InGaAl3N5 (R3m), +3% biaxial strain in the (0001) plane / HSE06 hybrid DFT / computed band gap: 2.5 eV
BaS2 (No. 140) / AK13 / computed band gap: 2.6 eV; vs measured: BaS2 (C2/c): band gap 2.72 eV (nanostructure, diffuse reflectance)
SnCdAs2 (No. 115) / Hartree-Fock / computed band gap: 5.3 eV; vs measured: SnCdAs2 (chalcopyrite, I-42d): band gap 0.26 eV (0 K)
PtPdAgSb (F-43m) / HISS+SOC / computed band gap: 0.0 eV
trigonal Se (P3121) / rVV10 / computed band gap: 0.6 eV; vs measured: band gap 1.81 eV
Zn2CaTeO6 (No. 146) / GAM / computed band gap: 2.4 eV
ordered Sn0.25Si0.75 (No. 31) / HSE06 hybrid DFT / computed band gap: 0.7 eV
BiSr2I (No. 166) / r2SCAN meta-GGA / computed band gap: 1.4 eV
ordered InSe0.5S0.5 (No. 10) / GW (G₀W₀@r2SCAN) / computed band gap: 2.2 eV
PbSn2Si (No. 122), -2% axial strain in the [110] direction / AM05 / computed band gap: 0.0 eV
NaAgF6 (R-3m), at 1.5 GPa / M06 / computed band gap: 4.2 eV
Ga2Ag2La (No. 139) / DFT-LDA / computed band gap: 0.0 eV
ZnHgBeTe3 (No. 44) / TASK / computed band gap: 1.8 eV
Ta2O5 (No. 65), (100) biaxial strain, ε∥ = +3.6%, ε⊥ = 0 / vdW-DF-cx / computed band gap: 1.9 eV; vs measured: unstrained Ta2O5 (Amm2): band gap 4.0 eV (powder, diffuse reflectance)
Pt2PdTeS5 (No. 8) / rVV10 / computed band gap: 0.0 eV
Zn2AgAu (No. 225) / HSEsol+SOC / computed band gap: 0.0 eV